DFT results

rhombohedral YHBrI (R3m) was studied in HSEsol, where its theoretical smallest direct gap equals 4.258 eV.
Within DFT-HSE06, the (010) face of monoclinic BaInTaO5 (C2/c) (9.7 Å film) is found to have a theoretical smallest direct gap of 2.583 eV.
Within HISS+SOC, the (010) face of orthorhombic IrAsTe (Pca21) (18.5 Å film) is found to have a theoretical smallest direct gap of 1.549 eV.
The (11-20) face of rhombohedral CsLaTe2 (R-3m) (4.7 Å film) was studied in DFT-r2SCAN, where its theoretical smallest direct gap equals 2.724 eV.
Within HISS, the (311) face of cubic CaF2 (Fm-3m) (6.5 Å film) is found to have a theoretical smallest direct gap of 9.149 eV. In the lab, bulk CaF2 (Fm-3m) shows a smallest direct gap of 12.1 eV (far-UV reflectance).
The (010) face of monoclinic GaAl4As2Sb3 (Cm) (4.2 Å film) was studied in HISS+SOC, where its theoretical smallest direct gap equals 2.340 eV.
Within HSE12, the (110) face of chalcopyrite BeGeN2 (4.4 Å film) is found to have a theoretical smallest direct gap of 2.679 eV. In the lab, bulk BeGeN2 (Pmc21) shows a band gap of 4.9 eV (powder, diffuse reflectance).
Hf4ZrS5Se5 (Cm) was studied in vdW-DF-C09, where its theoretical smallest direct gap equals 0.728 eV.
Within HSEsol, the (11-20) surface of Pb2CdSTe2 (P-3m1) (10.8 Å film) is found to have a theoretical smallest direct gap of 1.435 eV.
Within DFT-HSE06, SiSn (P4322) is found to have a theoretical smallest direct gap of 0.567 eV.
The (100) surface of Ga4NPAs2 (I-42m) (10.6 Å film) was studied in HISS, where its theoretical smallest direct gap equals 1.011 eV.
Within DFT-r2SCAN, the (110) face of cubic NaBaHgBi (F-43m) (8.5 Å film) is found to have a theoretical smallest direct gap of 0.546 eV.
Within DFT-HSE06, the (11-20) face of trigonal ScCuSe2 (P3m1) (3.9 Å film) is found to have a theoretical smallest direct gap of 2.402 eV.
A 2D form of hexagonal SnAt2 (P63mc) (1 layer) was studied in DFT-HSE06, where its theoretical smallest direct gap equals 2.607 eV and its m_h* (harmonic average over directions) equals 0.725 m_0.
Within DFT-HSE06, orthorhombic TlCNS (Pbcm) is found to have a theoretical smallest direct gap of 3.081 eV.
A (010) slab of SrWO4 (about 12 Å thick (on the ordered crystal's own axes), with Se for the outermost O) was studied in DFT (LDA), where its theoretical smallest direct gap equals 1.154 eV.